First-principles data

At the PBEsol+SOC level, AlNbRhW in P4mm, No. 99 shows a density of electronic states g(E) within roughly 0.2 eV on either side of the Fermi level of 0.759 states/eV per atom and a mean carrier speed at the Fermi energy of 2.822 10⁵ m/s.

According to PBE, C15 Pt2Y (on the lattice of YIr2) has a density of electronic states g(E) within roughly 0.2 eV on either side of the Fermi level of 0.521 states/eV per atom.

At the PBEsol level, fluorite-type CoSi2 in Fm-3m (-0.75% uniaxial strain along [001]) shows a density of electronic states g(E) within roughly 0.2 eV on either side of the Fermi level of 0.339 states/eV per atom, a mean carrier speed at the Fermi energy of 7.530 10⁵ m/s, a direction-averaged Drude plasma frequency of 6.460 eV, an ab-plane unscreened plasma frequency of 6.487 eV, an intraband plasma frequency ωp (E ∥ c) of 6.405 eV and a direction-averaged ρλ of 9.231 10⁻¹⁶ Ω m². In the lab, unstrained CoSi2 (Fm-3m) shows a plasma energy of 5.8 eV (optical).

At the PBE level, rock-salt TaC in Fm-3m (+1% biaxial strain in the (001) plane) shows a density of electronic states g(E) within roughly 0.2 eV on either side of the Fermi level of 0.328 states/eV per atom, a mean carrier speed at the Fermi energy of 9.281 10⁵ m/s, a direction-averaged Drude plasma frequency of 8.069 eV, an ab-plane unscreened plasma frequency of 8.060 eV, an intraband plasma frequency ωp (E ∥ c) of 8.087 eV and a direction-averaged ρλ of 7.114 10⁻¹⁶ Ω m². Experiment gives unstrained TaC (Fm-3m) a plasma energy of 7.9 eV (fit to optical phase data).

At the r²SCAN level, B2 MgY shows a density of electronic states g(E) within roughly 0.2 eV on either side of the Fermi level of 1.149 states/eV per atom, a mean carrier speed at the Fermi energy of 3.532 10⁵ m/s, a direction-averaged Drude plasma frequency of 4.171 eV and a direction-averaged ρλ of 11.72 10⁻¹⁶ Ω m².

At the PBE level, MoNbSi in P3m1, No. 156 shows a density of electronic states g(E) within roughly 0.2 eV on either side of the Fermi level of 0.647 states/eV per atom and a mean carrier speed at the Fermi energy of 5.463 10⁵ m/s.

At the PBE level, CaGe2Si2 in P-3m1, No. 164 (on the lattice of CaAl2Ge2) shows a density of electronic states g(E) within roughly 0.2 eV on either side of the Fermi level of 0.307 states/eV per atom.

According to LDA, ordered Ti0.5Zr0.5C in I41/amd, No. 141 (on the lattice of HfZrC2) has a density of electronic states g(E) within roughly 0.2 eV on either side of the Fermi level of 0.163 states/eV per atom.